Calculated properties

[SG4] ordered In0.25Al0.75P0.5Sb0.25As0.25 in Amm2, at 6 GPa: volume = 22.3 Å³/atom
[vdW-DF3-opt2] InLa2 in I4/mmm: volume = 30.5 Å³/atom
[r2SCAN] In4Al2NP5 in Pm: length of lattice vector a = 6.863 angstrom, b = 3.966 angstrom, unit-cell edge length c = 9.723 angstrom, mass density = 4.280 g/cm3, avg. NN distance r_NN = 2.340 angstrom, conventional unit-cell parameter β = 90.30 °
[MACE-MPA-0 (machine-learned potential)] Cd2ScBiO6 in R3: compression modulus = 140 GPa
[BLYP] V in Im-3m, -0.75% uniaxial strain along [111]: volume = 13.9 Å³/atom; vs lab value: unstrained V (Im-3m): volume 13.88 Å³/atom (diffraction)
[GAM] HgTa2O6 in Imm2: calculated E_g (direct) = 1.598 eV
[PBEsol] YB2C2 in I4/mcm: phonon-limited basal-plane resistivity at 300 K = 12.79 micro-ohm cm, phonon-induced electrical resistivity in the c direction at 300 K = 14.51 micro-ohm cm, total EPC strength λ = 0.449, electron MFP at 300 K = 11.15 nm; vs lab value: YB2C2 (P4/mbm): electron–phonon coupling constant 0.4 (polycrystal, by McMillan's formula, McMillan formula with Tc = 1.0 K)
[r2SCAN] Sc2PdRh in P4/mmm: phonon-limited basal-plane resistivity at 300 K = 10.60 micro-ohm cm, phonon-induced electrical resistivity in the c direction at 300 K = 6.166 micro-ohm cm, total EPC strength λ = 0.199, electron MFP at 300 K = 13.70 nm